Calculated properties

[r2SCAN+rVV10] Ba3BiO in #221: average volume per atom = 31.7 A^3/atom
[r2SCAN+rVV10] A7 phosphorus: average volume per atom = 15.8 A^3/atom; vs experiment: P (Cmce): volume 19.03 Å³/atom (293 K, diffraction)
[DFT (r2SCAN)] Mg3ZnSe4 in #121: average volume per atom = 25.4 A^3/atom
[rev-vdW-DF2] Pb2La4ICl2 in #164: average volume per atom = 33.6 A^3/atom